Simulation summary

compound, space group, system, theory, remark, theoretical band gap [eV], lab value
Nb2S9, C2/c, -, vdW-DF2, -, 1.34, -
NiCuAl2, "Cmme, orthorhombic", constrained to the IrCuAl2 lattice, HSEsol+SOC, -, 0.00, -
Pb2NbO4, "I4/mmm, tetragonal", -, WC, -, 0.00, -
ScPdGa, "Pnma, orthorhombic", -, LDA (VWN), -, 0.00, -
YHf4Fe5, P4/mmm, -, r2SCAN, -, 0.00, -
C6H28N6S6Ge2, "P-1, triclinic", -, DD-r2SCANH, -, 5.03, -
Th2NAsO, "P3m1, trigonal", -, HISS, -, 1.74, -
Hf2Zr2Se7Te, "Pm, monoclinic", -, r2SCAN+D3(BJ), doubtful: the gap is so narrow that the bands may be crossed or inverted, 0.13, -
NiPd3InBi, "P3m1, trigonal", -, LDA, -, 0.00, -
In7Te10, "R32, rhombohedral", -, GW (G0W0 from r2SCAN), -, 1.94, -
In4SnSe4, "Pa-3, cubic", -, HSEsol, -, 1.52, "band gap 1.6 eV (powder, diffuse reflectance UV-visible spectroscopy)"
Pd6Cu2B, "Fm-3m, cubic", +3% equibiaxial strain in (001), r2SCAN+rVV10, -, 0.00, -